DFT results

PBE+U gives Ba2CoP2O8 in #12 a volume of 16.6 Å³ per atom. Experimentally, Ba2CoP2O8 (P21/c) has a volume of 14.55 Å³/atom (diffraction).
PBE gives LuY2Ni3Sb3 in #156 (-2% [11-20] uniaxial strain) a volume of 20.9 Å³ per atom.
PET-OMat-S (machine-learned potential) predicts that GaAl3N4 in #215 (biaxial ε∥ = +1.6%, (001) plane) has a volume of 11.1 Å³ per atom.
PBE gives SbSi2TaO8 in #119 a volume of 11.5 Å³ per atom.
LDA gives V2WGe6 in C222 a volume of 14.2 Å³ per atom.
PBEsol gives SrCdF4 in #129 a volume of 14.4 Å³ per atom.
LDA predicts that Ni in Fm-3m has a volume of 10.0 Å³ per atom. When it is measured, the volume is 10.94 Å³/atom (293 K, diffraction).
PBE predicts that Si4GeSn3 in #3 (biaxial ε∥ = -1%, (001) plane) has a volume of 25.9 Å³ per atom.
PBE gives Ir3Ni3Cd8 in C2/m (+2.4% biaxial strain in the (010) plane) a volume of 18.2 Å³ per atom.
PBE+D3+SOC gives trigonal Se (+1% [11-20] uniaxial strain) (remark: doubtful: it relaxed to a cell whose proportions differ from the given one's by over 8%) a volume of 25.0 Å³ per atom. Measurements on unstrained Se (P3221) find a volume of 27.10 Å³/atom (diffraction).
MACE-MPA-0 (machine-learned potential) gives Ga3AlN2P2 in #35 (biaxial ε∥ = +2.4%, (001) plane) a volume of 16.0 Å³ per atom.
GFN1-xTB (tight binding) gives Ge2Si5C5 in #156 (under 1 GPa) (remark: doubtful: it relaxed to a cell whose proportions differ from the given one's by over 8%) a volume of 13.6 Å³ per atom.
PET-OMat-S (machine-learned potential) predicts that In6As5Sb in Cm has a volume of 30.8 Å³ per atom.
MACE-MPA-0 (machine-learned potential) predicts that Fe3Ni2 in #69 (biaxial ε∥ = +1%, (001) plane) has a volume of 11.8 Å³ per atom.
MACE-MPA-0 (machine-learned potential) predicts that 27R-SiC in R3m (+2.4% biaxial strain in the (0001) plane) has a volume of 11.0 Å³ per atom. Experimentally, unstrained SiC (27-layer polytype, R3m) has a volume of 10.34 Å³/atom (diffraction).
r²SCAN+D3(BJ) predicts that TaWS2Se2 in #156 has a volume of 20.0 Å³ per atom.
PBEsol gives PbSi6C7 in #160 a volume of 11.3 Å³ per atom.
PBE gives GaAlP2 in #156 a volume of 20.9 Å³ per atom.
PET-OMat-S+D3(BJ) (machine-learned potential) predicts that InAl3N4 in #8 has a volume of 11.6 Å³ per atom.
PBEsol gives SiNbCN in #160 a volume of 9.4 Å³ per atom.
GFN1-xTB (tight binding) gives In4P3As in Amm2 a volume of 26.9 Å³ per atom.
PBE predicts that ZnSnO3 in #155 has a volume of 11.9 Å³ per atom.
r²SCAN gives Na3BiSe3 in #198 (under 2 GPa) a volume of 23.8 Å³ per atom.
MACE-MPA-0 (machine-learned potential) predicts that MgCd2HgTe4 in #8 (+1.2% [001] uniaxial strain) has a volume of 36.5 Å³ per atom.
PET-OMat-S (machine-learned potential) gives TiCoPt2Al2 in #38 a volume of 14.2 Å³ per atom.
PBEsol gives Ca4Te3Se in #221 a volume of 29.9 Å³ per atom.
optB88-vdW predicts that CsSrCl3 in #8 (-0.75% [100] uniaxial strain) (remark: doubtful) has a volume of 36.0 Å³ per atom.
PBEsol gives Ge5Si in I-4m2 a volume of 22.4 Å³ per atom.
PET-OMAD-S (machine-learned potential) gives YAgOSe in #160 (under 4 GPa) a volume of 17.1 Å³ per atom.
r²SCAN predicts that Ti3ZrN2 in Amm2 (at 15 GPa) has a volume of 12.5 Å³ per atom.
rigid-ion Morse (force field) gives TiSi2O6 in #21 (biaxial ε∥ = +1.5%, (001) plane) a volume of 15.7 Å³ per atom.
PET-MAD-S 1.6 (machine-learned potential) predicts that LiLa2TaO6 in #14 (biaxial ε∥ = -2%, (001) plane) has a volume of 12.5 Å³ per atom.